Compound	Symmetry	Case	Theory	Remark	Result	expt.
Zn4CuMgO6	P3m1	on the lattice of MgCdZn4O6	GGA-PBEsol	-	calculated band gap 0.00 eV	-
Zn2MgO3	C2/m	+0.8% uniaxial strain along [100]	GGA-PBEsol	-	lattice constant a 15.74 Å; lattice constant b 3.011 Å; lattice constant c 5.189 Å; density 5.823 g/cm³; mean distance to the nearest neighbour 2.111 Å; shortest distance from Mg to its first shell of neighbours 2.100 Å	-
příbramite (CuSbSe2)	Pnma	+1.5% biaxial strain in the (001) plane	GLLB-SC	-	mean electron mass 0.37 electron masses	-
AlGaNP	R3m	at 10 GPa	r²SCAN	without LO-TO splitting	top optical phonon 600 cm⁻¹	-
Ni2CoB3	C2/m	at 3 GPa	GGA-PBEsol	-	calculated band gap 0.00 eV	-
Fe4YSi	P6/mmm	-	GGA-PBE	-	volume 14.4 Å³ per atom	-
NbSi4C3Ge2	P3m1	at 9 GPa	SevenNet-l3i5 (machine-learned potential)	-	volume 13.2 Å³ per atom	-
ScBiTi2O6	R3	-	PET-OMat-S (machine-learned potential)	-	lowest optical phonon at the zone centre (negative if imaginary) 70.57 cm⁻¹	-
TiTaC2	C2/m	+0.75% uniaxial strain along [001]	r²SCAN	-	volume 10.7 Å³ per atom	-
wurtzite GaAs	P63mc	-2.4% biaxial strain in the (0001) plane	PET-OMat-S+D3(BJ) (machine-learned potential)	-	volume 22.1 Å³ per atom	unstrained GaAs (F-43m): volume = 22.59 Å³/atom (diffraction)
PtPdSi	F-43m	+3% biaxial strain in the (001) plane, other dimensions held	GGA-PBEsol	-	density of states within about 0.2 eV of the Fermi level 0.439 states/eV per atom; mean Fermi velocity 6.863 10⁵ m/s; mean in-plane stress, positive in tension 10.93 GPa	-
SnInAg6	P4/mmm	+3% biaxial strain in the (001) plane, other dimensions held	GGA-PBE	-	mean in-plane stress, positive in tension 3.898 GPa	-